formula	space group	case	experiment	method	remark	result
Ga2AlPSb2	Imm2	-	-	PET-OMAD-S (machine-learned potential)	-	lowest optical phonon at the zone centre (negative if imaginary) 51.47 cm⁻¹; mean lattice thermal conductivity at 300 K 15.17 W/(m K); mean lattice thermal conductivity at 300 K with a single isotope of each element 15.41 W/(m K)
LiYS2	R-3m	-	-	PET-OMAD-S (machine-learned potential)	-	formation energy -1.9 eV/atom
ScPtNiZn	I-4m2	-	-	PBEsol	-	lowest optical phonon at the zone centre (negative if imaginary) 135.8 cm⁻¹
In$_{5}$Sb$_{3}$Te$_{3}$	Pmm2, No. 25	-	-	HSE06	-	density 5.439 g/cm³; mean distance to the nearest neighbour 2.797 Å; lattice constant a 4.554 Å; lattice constant b 13.65 Å; lattice constant c 6.496 Å; mean distance from the In site to its 4 nearest neighbours 2.826 Å
intermetallic Zr$_{4}$NiCo	I422, No. 97	-	-	r²SCAN	-	volume 18 Å³/atom
Sr2CuO3	Immm	+2.4% biaxial strain in the (001) plane, other dimensions held	unstrained Sr2CuO3 (single-chain cuprate, Immm): band gap 1.5 eV	HSE12	-	calculated band gap 0.0 eV
1T-NbSe$_{2}$	P$\bar{3}$m1, No. 164	at 8 GPa	-	HSE06+D3(BJ)	-	density of states within about 0.2 eV of the Fermi level 0.389 states/eV per atom; mean Fermi velocity 7.006 10⁵ m/s
GaAlNAs	P$\bar{4}$m2, No. 115	on the lattice of GaAlNP	-	LDA	-	calculated band gap 0.0 eV
BiTeBr	P21/m	-	-	HSE06+D3	-	lowest optical phonon at the zone centre (negative if imaginary) 31.34 cm⁻¹
Zr3SSe5	P3m1	at 2 GPa	-	M08-SO	-	calculated smallest direct gap 3.837 eV
lead ruthenium oxide PbRu$_{2}$O$_{6}$	P$\bar{3}$1m, No. 162	on the lattice of PbMn2O6	-	SevenNet-l3i5 (machine-learned potential)	without LO-TO splitting	highest zone-center phonon frequency 561 cm-1
ordered Ba$_{0.5}$Sr$_{0.5}$Te	P4/mmm, No. 123	-2% uniaxial strain along [001]	-	r²SCAN	-	mean transverse strain 0.240 %
ordered Cd$_{0.5}$Hg$_{0.5}$Se$_{0.5}$Te$_{0.5}$	I2$_{1}$2$_{1}$2$_{1}$, No. 24	-	-	PBEsol	-	volume 31 Å³/atom
ordered ScAl$_{0.5}$In$_{0.5}$	Fm$\bar{3}$m, No. 225	-	-	r²SCAN	-	lattice constant a 6.932 Å; density 4.620 g/cm³; mean distance to the nearest neighbour 3.002 Å
BiInO3	Pna21	+2.4% biaxial strain in the (001) plane	-	PBEsol	-	energy relative to the unstrained cell 9.247 meV/atom; mean in-plane stress, positive in tension 4.426 GPa
Y2HfN3	P-3m1	-	-	PET-OMAD-S (machine-learned potential)	-	elastic constant C44 150.4 GPa; Poisson's ratio (Hill average) 0.218; longitudinal speed of sound in a polycrystal 6.729 km/s; transverse speed of sound in a polycrystal 4.039 km/s; elastic Debye temperature 563.9 K
CaAu2Ag2	I4/mmm	-	-	PET-OMat-S (machine-learned potential)	-	elastic constant C11 68.11 GPa; elastic constant C12 69.38 GPa; elastic constant C13 65.11 GPa; elastic constant C33 117.1 GPa; elastic constant C44 20.06 GPa
gold zinc germanide Au$_{4}$ZnGe$_{2}$	P4/mmm, No. 123	-	-	optB88-vdW	doubtful: it includes the strain energy of another functional's geometry	formation energy 0.1 eV/atom
intermetallic CaZn$_{2}$Al	R$\bar{3}$m, No. 166	-	-	PBEsol	-	resistivity times mean free path, ρλ (mean over directions) 11.44 10⁻¹⁶ Ω m²; resistivity times mean free path, ρλ (in the basal plane) 10.03 10⁻¹⁶ Ω m²; resistivity times mean free path, ρλ (along c) 15.94 10⁻¹⁶ Ω m²; Poisson's ratio (Hill average) 0.266; longitudinal speed of sound in a polycrystal 4.701 km/s; transverse speed of sound in a polycrystal 2.656 km/s
white tin (Sn)	-	-1% biaxial strain in the (110) plane	-	HSE06	-	lowest optical phonon at the zone centre (negative if imaginary) 46.91 cm⁻¹
intermetallic TaTiW$_{6}$	Cmmm, No. 65	-	-	HSE06	doubtful: it includes the strain energy of another functional's geometry	formation energy 0.0 eV/atom
hafnium nickel phosphide HfNi$_{2}$P$_{2}$	P$\bar{3}$m1, No. 164	-	-	PBEsol	-	volume 14 Å³/atom
α-SnS	Pnma	at 1 GPa	SnS (orthorhombic alpha, Pnma) at ambient pressure: smallest direct gap 1.5 eV	HSEsol	-	calculated smallest direct gap 1.449 eV
ordered Sn$_{0.125}$Si$_{0.875}$C	F$\bar{4}$3m, No. 216	-	-	PBEsol	-	formation energy -0.1 eV/atom